Calculated properties

MN12-SX gives C2H2Cl4 [P2_1/c] a calculated smallest direct gap of 6.791 eV.
LDA predicts that ZrMoN2 [P4/mmm] (remark: doubtful) has a ⟨vF⟩ of 5.040 10⁵ m/s.
AM05 predicts that Pb4Fe4LaCa [P4/mmm] has a net magnetic moment μ of 1.07 Bohr magnetons per atom.
PBEsol gives Cd2Mg2Se3Te [P3m1] a volume per atom of 28.6 Å³/atom.
optB88-vdW gives Sr2CoO2Cl2 [I4/mmm] (remark: doubtful: it includes the strain energy of another functional's geometry) a formation enthalpy of -2.52 eV/atom.
MACE-MPA-0 (machine-learned potential) gives Nb7Si [I4/mmm] an arithmetic mean of the Voigt and Reuss shear moduli of 30.99 GPa, a VRH Young's modulus of 88.20 GPa, an elastic tensor component C11 of 242.8 GPa, an elastic tensor component C12 of 180.9 GPa, an elastic tensor component C13 of 162.5 GPa and an elastic tensor component C33 of 230.2 GPa.
PBEsol+DMFT predicts that BiMnNa [P4/nmm] has a largest paramagnetic-state d-shell local moment at long times of 4.728 μ_B and a maximum short-time (τ = 0) d-shell moment of 4.758 μ_B.
r2SCAN+D3(BJ) gives C24H15F6O8SbS8 [P-1] a formation enthalpy of -0.49 eV/atom.
PBEsol predicts that Sn2ZnMgSb4 [I-4] has a formation enthalpy of -0.05 eV/atom.
r2SCAN-L gives CSe2 [P42/mnm] (at 0.5 GPa) a calculated smallest direct gap of 2.292 eV.
SevenNet-l3i5 (machine-learned potential) gives Hg6S2SeTe3 [P3m1] an elastic tensor component C44 of 8.35 GPa, a Voigt-Reuss-Hill Poisson ratio ν_VRH of 0.383, a longitudinal wave speed cL in a polycrystal of 2.568 km s⁻¹, a transverse acoustic velocity vT in polycrystalline form of 1.120 km s⁻¹ and a Debye temperature from elastic constants of 117.8 K.
r2SCAN gives Co3B [I-42m] (remark: doubtful) a volume per atom of 9.2 Å³/atom. Experimentally, Co3B (Pnma) has a volume of 9.54 Å³/atom (diffraction).
r2SCAN predicts that BiPd5 [Cmme] (under uniaxial strain of +0.75% in the [100] direction) has a longest Pd bond length in the first coordination shell of 3.035 Å and an average lateral strain of -0.293 %.
TASK predicts that C16H11BrO [P21/c] (at 1 GPa) has a calculated band-gap energy of 2.28 eV.
r2SCAN gives Ag4La5Si [P4/mmm] an electronic DOS in a window of about ±0.2 eV centered on the Fermi energy of 0.829 states/eV per atom.
EAM (force field) gives Pt2NiCo [P-6m2] a volume per atom of 12.6 Å³/atom.